First-principles data

crystal, space group, system, theory, result, lab value
NaCl-type thulium monotelluride, -, 4f in valence, PBE0, volume 33.0 Å³/atom, volume = 31.82 Å³/atom (diffraction)
Si2ON2, Cmc21, -, revPBE+D3, formation energy -1.60 eV/atom, "formation enthalpy = -888 kJ/mol, or -1.84 eV/atom (powder, 298.15 K, Knudsen-cell mass spectrometry)"
antifluorite Li2Se, Fm-3m, -, r²SCAN+D4, lattice constant a 5.964 Å, "a = 6.02 Å (anti-fluorite, 298 K)"
triclinic FeGeH6O6, P1, -, optB86b-vdW, spin moment of Fe 3.41 μB, -
rocksalt lithium chloride, Fm-3m, -, r²SCAN+D3, elastic constant C33 68.5 GPa; elastic constant C44 28.9 GPa; elastic constant C66 28.9 GPa, "C44 = 24.6 GPa (NaCl structure, single crystal, 298 K, adiabatic, ultrasonic)"
tetragonal CuN3 (copper(I) azide), I4_1/a, -, DFT-r2SCAN, electronic permittivity 5.46, -
rutile-type osmium dioxide, -, -, AM05, net magnetic moment 0.00 μB/atom, -
δ-tantalum nitride, Fm-3m, -, DFT-PBE, formation energy -0.83 eV/atom, "TaN (B35 type, P6/mmm): formation enthalpy = -59 kcal/mol (298 K)"